Computed values

Calculations on Zr₃P₂O₃ (No. 63) with DFT (PBEsol) yield a calculated electronic band gap of 0.2 eV.
With revPBE0, we obtain for BaCu₂GeS₄ (No. 152) (+1.6% biaxial strain in the (0001) plane, other dimensions held) a calculated electronic band gap of 3.1 eV. Measurements on unstrained BaCu2GeS4 (P3121) find a band gap of 2.49 eV (UV-vis diffuse reflectance).